Calculated properties

formula & space group & case & measured & method & remark & result \\
\hline
Fe3PdNi12 & P4/mmm & +3% shear strain between [001] and [110] & - & GGA-PBEsol & - & net spin moment 1.0 μB per atom \\
Sc4NiPt3Cu4Sn4 & P-43m & +1% biaxial strain in the (001) plane & - & r2SCAN meta-GGA & - & density of electronic states g(E) within roughly 0.4 eV on either side of the Fermi level 0.333 states/eV per atom; avg. in-plane stress (+ = tension) 0.302 GPa \\
ThCuPO & P4/nmm & -1% biaxial strain in the (110) plane & - & MACE-MPA-0 (machine-learned potential) & - & volume 16 A^3/atom \\
Cl$_{3}$Li$_{3}$MoO$_{3}$ & R3, No. 146 & - & - & RPA@r²SCAN & - & formation energy per atom -1.9 eV/atom \\
hexagonal BMg$_{3}$N$_{3}$ & - & - & - & PET-OMat-S (machine-learned potential) & - & formation energy per atom -0.9 eV/atom \\
ZnTe & P6422 & -3% biaxial strain in the (10-10) plane, other dimensions held & unstrained ZnTe (F-43m): electron mass = 0.13 m_e & SG4 & doubtful & conduction-band effective mass 0.07 m₀ \\
Bi$_{4}$Cd$_{2}$GeSn & Ama2, No. 40 & - & - & MACE-MPA-0 (machine-learned potential) & - & compression modulus 31 GPa \\
Ba2ULi2S5 & C2/m & - & - & GGA-PBEsol & - & min. optical phonon freq. at Γ (imag. as negative) 56.03 cm-1 \\